First-principles data

formula	symmetry	case	method	remark	result	lab value
HfSiC2	P63mc, hexagonal	-	PBEsol	-	elastic constant C13 127.7 GPa; elastic constant C33 267.7 GPa; elastic constant C44 29.91 GPa; Poisson's ratio (Hill average) 0.354; longitudinal speed of sound in a polycrystal 5.809 km/s; transverse speed of sound in a polycrystal 2.764 km/s	-
GeSi3	Pmn21, orthorhombic	(010)-plane biaxial strain: -1.5%	GW (G₀W₀@PBE)	-	calculated smallest direct gap 0.809 eV	-
Cu3NbS4 (copper niobium sulfide)	P-43m, cubic	at the lattice parameters of Cu3VS4	HSE06	-	calculated band gap 2.6 eV	-
Sc5GaN6	C2/m, monoclinic	-	MACE-MPA-0 (machine-learned potential)	-	lowest optical phonon at the zone centre (negative if imaginary) 83.48 cm⁻¹	-
GeSi3O8	P2/m, monoclinic	at the lattice parameters of SnSi3O8	r2SCAN	-	bulk modulus 202 GPa	-
trigonal selenium	P3121, trigonal	-	r2SCAN	-	elastic constant C33 81.14 GPa; elastic constant C44 14.22 GPa; Poisson's ratio (Hill average) 0.270; longitudinal speed of sound in a polycrystal 2.333 km/s; transverse speed of sound in a polycrystal 1.310 km/s; elastic Debye temperature 141.1 K	C33 = 76.1 GPa (trigonal, single crystal, 298 K), C44 = 14.9 GPa (hexagonal, single crystal, 300 K), Poisson's ratio = 0.27 (trigonal, isotropic value calculated from elastic data), longitudinal speed of sound = 3350 m/s (293 K), Debye temperature = 152 K (calorimetric, low-temperature limit); Se (amorphous): transverse speed of sound = 0.96 km/s (290 K)
Ca2NbSnO6	Pmm2	on the lattice of Ca2TiSnO6	PBEsol	-	mean distance to the nearest neighbour 2.054 Å; mean distance from the Nb site to its 5 nearest neighbours 1.956 Å	-
AlB2N2P	P3m1	-	PBEsol	-	lattice constant a 2.980 Å; lattice constant c 7.322 Å; density 3.172 g/cm³; mean distance to the nearest neighbour 1.741 Å	-
Ta3Ge2Si	P-3m1, trigonal	-	LDA	-	density 11.70 g/cm³; mean distance to the nearest neighbour 2.547 Å; lattice constant a 3.624 Å; lattice constant c 8.936 Å; mean distance from the Ge site to its 6 nearest neighbours 2.600 Å	-
AlPO4 (aluminum phosphate)	I-4, tetragonal	-2.25% biaxial strain parallel to (001), zero out-of-plane strain	PBEsol	-	calculated band gap 5.9 eV	unstrained AlPO4 (phase not stated): optical gap = 8.1 eV
GaN (gallium nitride)	P63/mmc, hexagonal	1.5 GPa	LDA	-	volume 14 Å³/atom	GaN (P63mc) at ambient pressure: volume = 11.52 Å³/atom (diffraction)
Ti3Nb2N5	R-3m, rhombohedral	-	rev-vdW-DF2	-	density of states within about 0.2 eV of the Fermi level 0.402 states/eV per atom	-
Y3Sc4AlN8	Pm	-	PBE0	-	calculated smallest direct gap 2.004 eV	-
B2NP	P3m1, trigonal	+2% biaxial strain parallel to (11-20), zero out-of-plane strain	PBE	without LO-TO splitting	top optical phonon 898 cm-1	-
Mn2IrCoGe2	P-6m2, hexagonal	-	PBEsol	-	density of states within about 0.2 eV of the Fermi level 0.714 states/eV per atom; spin polarisation near the Fermi level -3.92 %; largest spin moment on one atom 2.637 μB	-
HfZrO4 (HZO)	P-4m2, tetragonal	-	PBEsol	-	lowest optical phonon at the zone centre (negative if imaginary) 98.33 cm⁻¹	-
GaTe (gallium telluride)	-	two-dimensional crystal, in-plane uniaxial ε = +2%, ⊥ shortest lattice translation	PBEsol	-	calculated smallest direct gap 1.807 eV	-
WMoSe2Te2	P3m1	+0.75% uniaxial strain along [11-20]	RPBE	-	hole mass (harmonic mean over directions) 1.102 m_e	-
Ba2BiNbO6	P4/mmm, tetragonal	-	PBEsol	doubtful: it includes the strain energy of another functional's geometry	energy of formation -2.5 eV/atom	-
rutile chromium dioxide	P42/mnm, tetragonal	Pnnm starting model	PBEsol	-	density 4.994 g/cm³; mean distance to the nearest neighbour 1.886 Å; lattice constant a 4.397 Å; lattice constant c 2.889 Å; shortest distance from Cr to another atom 1.886 Å	density = 4.8 g/cm³ (powder), a = 4.421, c = 2.916 Å (rutile)
MgZnTe2	P-4m2, tetragonal	-	PBEsol	-	lowest optical phonon at the zone centre (negative if imaginary) 50.63 cm⁻¹	-
Fe3CoNi8	P2/m, monoclinic	uniaxial strain ε = +1.5% along [001]	PBE	-	volume 11 Å³/atom	-
SrZrBi2	R-3m	-	PBE	-	density of states within about 0.2 eV of the Fermi level 0.265 states/eV per atom; mean Fermi velocity 5.692 10⁵ m/s	-
MgY2Te4	P-6m2, hexagonal	(0001)-plane biaxial strain: +1%	r2SCAN	-	volume 41 Å³/atom	-